DFT results

In the lab, undoped La2CrO6 (C2/c) shows a band gap of 2.39 eV (powder, diffuse reflectance absorption edge). F substituting for O (site 3 of 3) in La2CrO6 in C2/c (1 in 24) was studied in DD-r2SCANH, where its calculated maximum gap around the Fermi energy equals 2.914 eV, its calculated energy gap between occupied and unoccupied states equals 2.914 eV, its net μ<sub>spin</sub> per cell equals 1 μ_B and its largest atomic spin magnetic moment equals 0.868 μ_B.